Computed values

| compound | space group | system | method | calculated E_gap [eV] | experiment |
|---|---|---|---|---|---|
| hexagonal SrMgAl4 | P6/mmm, #191 | +2% uniaxial strain along [11-20] | HISS | 0.0 | - |
| Ag2Ga2STe3 | P3m1 | - | rVV10 | 0.0 | - |
| chalcopyrite CdGeAs2 | - | +1.5% uniaxial strain along [110] | B1WC | 0.4 | unstrained CdGeAs2 (I-42d): band gap 0.53 eV |
| tetragonal Tl2ZnF4 | I4/mmm, #139 | - | B3PW91 | 5.2 | - |
| tetragonal SrFI | P4/nmm, #129 | - | revM11 | 10.1 | - |
| orthorhombic ordered Si0.5Sn0.5 | Imm2, #44 | -4.5% uniaxial strain along [001] | PBEsol+D3(BJ) | 0.0 | - |
| orthorhombic WMnO4 | Cmmm, #65 | - | AM05 | 0.0 | - |
| orthorhombic Cd2Pb2S3Se | Pmm2, #25 | - | r²SCAN | 1.3 | - |
| orthorhombic SrO2 | Cmcm, #63 | -3% uniaxial strain along [100] | B3LYP | 4.7 | - |
| Cs2Co4Se3S | Amm2 | - | PBEsol+DMFT | 0.0 | - |
| Na2La2Se3S | Cm | - | HSE | 3.0 | - |
| monoclinic LiO | C2/m, #12 | - | HSE | 4.9 | LiO (P63/mmc): optical gap 3.0 eV (powder, 295 K, UV/Vis diffuse reflectance) |
| tetragonal InAl2BN4 | P-42m, #111 | +3% biaxial strain in the (001) plane, other dimensions held | optB88-vdW | 1.6 | - |
| rhombohedral CaGeTe2 | R-3m, #166 | at 1 GPa | HSE | 2.1 | - |
| hexagonal YPd2Cd | P63/mmc, #194 | at 9 GPa | r²SCAN | 0.0 | - |
| Cs4HFBr2 | P2/m | - | HSE | 4.3 | - |
| tetragonal SrAuSi | I-4m2, #119 | - | HSE | 0.0 | - |
| monoclinic Cs5H3F2 | C2/m, #12 | +2.4% biaxial strain in the (001) plane | OFR2 | 3.0 | - |
| orthorhombic Ag2ZnSiS4 | Pmn21, #31 | - | DD-RSH-CAM | 3.0 | Ag2ZnSiS4 (Pc): optical gap 3.28 eV (at an unstated temperature, by diffuse reflectance spectroscopy) |
| monoclinic Rb2AuCuTe2 | C2/m, #12 | - | B1WC | 2.4 | - |
| half-Heusler TiRhSb | - | - | LDA | 0.7 | - |
| tetragonal Nb2PtCu | I4/mmm, #139 | - | GGA-PBEsol | 0.0 | - |
| Y6SbAs3Se2 | C2 | - | revTPSS | 0.0 | - |
| MgNiPd2 | P4/mmm | - | HSE | 0.0 | - |
| rhombohedral Cs2K2ZnP2 | R-3m, #166 | -0.75% biaxial strain in the (11-20) plane | GGA-PBEsol | 1.0 | - |
| hexagonal PdRuGe | P63/mmc, #194 | - | vdW-DF3-opt1 | 0.0 | - |
| orthorhombic Ga2Al2N3As | Pmm2, #25 | - | optB88-vdW | 0.0 | - |
| trigonal MgZn2S2Te | P3m1, #156 | on the lattice of CdZn2S2Te | r²SCAN | 0.9 | - |
| rhombohedral Mg7Se2Te5 | R3m, #160 | +5.4% shear strain between [11-20] and [0001] | SCAN+rVV10 | 2.3 | - |
| tetragonal MgBi2 | I4122, #98 | - | HSE | 0.3 | - |
| tetragonal ScTi2Fe3 | P4/mmm, #123 | - | HSE | 0.0 | - |
| rhombohedral ordered Zn0.25Cd0.75Te | R3m, #160 | - | HSE | 1.5 | - |